hybrid DFT (HSE06) predicts that monoclinic La2Hf3O9 in C2/c has a computed band gap of 5.9 eV. hybrid DFT (HSE06) predicts that Y2W3O12 in P213 has a computed band gap of 6.3 eV. hybrid DFT (HSE06) gives rhombohedral BiZr7W16O64 in R3 a computed band gap of 1.9 eV. PBE0 predicts that LiMgVO4 in I-4 has a computed band gap of 6.3 eV. Experiment gives LiMgVO4 (Cmcm) a band gap of 3.43 eV (powder, UV-Vis diffuse reflectance). hybrid DFT (HSE06) gives monoclinic Ga3SnTe4 in C2/m a computed band gap of 1.0 eV. hybrid DFT (HSE06) gives cubic Tl2MgO4 in Fd-3m a computed band gap of 1.7 eV. hybrid DFT (HSE06) predicts that monoclinic Ca5N3 in C2/m has a computed band gap of 0.0 eV. r2SCAN+rVV10 gives hexagonal GeSi7 in P6_3mc a computed band gap of 0.4 eV.